HSEsol run on 3C-AlN finished: atomic volume = 10.3 Å³ per atom; vs experiment: AlN (P63mc): volume 10.43 Å³/atom (diffraction)
r2SCAN run on Na2CdSTe (space group P3m1), under +2.25% shear between [1-100] and [0001] finished: strain energy = 0.623 meV per atom, tangential stress = 0.338 GPa
PBEsol run on ordered AlP0.5As0.375Sb0.125 (space group P3m1), -2.25% uniaxial strain parallel to [11-20] (remark: without LO-TO splitting) finished: highest Γ-point phonon frequency = 447 cm-1
PBEsol run on Zr4Ag3AuZn4 (space group Imm2) finished: atomic volume = 17.2 Å³ per atom
GAM run on CdB2TiO6 (space group R-3) finished: ε_∞ (isotropic average) = 4.531, zero-frequency electronic refractive index (directional average) = 2.129, optical birefringence (extraordinary minus ordinary) = -0.226
SevenNet-0 (machine-learned potential) run on Sr2Ge (space group Fm-3m) finished: shear modulus (VRH average) = 8.37 GPa, VRH-averaged elastic modulus E = 22.54 GPa, elastic tensor component C11 = 49.08 GPa, elastic tensor component C12 = 12.17 GPa, elastic tensor component C44 = 4.61 GPa, Poisson's ratio from the Hill-averaged bulk and shear moduli = 0.346
PBEsol run on In2ZrCl6 (space group P-3m1) finished: ε_∞ (isotropic average) = 4.283, zero-frequency electronic refractive index (directional average) = 2.070
PET-MAD-S 1.6 (machine-learned potential) run on InAl2GaAsBi3 (space group Pm), at 1 GPa finished: minimum optical phonon frequency ω_min at the Γ point (imaginary modes negative) = 25.73 cm-1
r2SCAN run on ordered Ga0.25Al0.75N (space group P-4m2), +2% isotropic strain within the (100) plane finished: direction-averaged lattice contribution to the thermal conductivity at 300 K = 105.3 W/(m K), κ_lat ⊥ c at 300 K = 126.4 W/(m K), κ_ph ∥ c at 300 K = 63.07 W/(m K), κ_l,avg (300 K, no isotope scattering) = 108.8 W/(m K)
r2SCAN run on ordered K0.5Rb1.5PtH2 (space group P-4m2), -2.4% uniaxial strain parallel to [100] finished: minimum optical phonon frequency ω_min at the Γ point (imaginary modes negative) = 34.66 cm-1, ε_∞ (isotropic average) = 3.231, zero-frequency electronic refractive index (directional average) = 1.798
optB88-vdW run on TaPd (space group P4/nmm), +3% isotropic strain within the (001) plane finished: atomic volume = 17.1 Å³ per atom
r2SCAN+D3(BJ)-ATM run on FrLuO2 (space group P6_3/mmc) finished: effective mass of electrons = 0.39 mₑ
PBEsol run on ordered Hf0.5Ti1.5Zr2N (space group Fmmm) finished: bulk elastic modulus = 152 GPa
r2SCAN+D3(BJ) run on 1T-SnSe2 (space group P-3m1) finished: atomic volume = 26.3 Å³ per atom; vs experiment: volume 25.74 Å³/atom (diffraction)
r2SCAN+D3(BJ)-ATM run on Ti5Nb3 (space group P4/mmm) finished: formation energy from the elements = 0.09 eV/atom
PBEsol run on NaLiSe (space group P4/nmm) finished: bulk elastic modulus = 32 GPa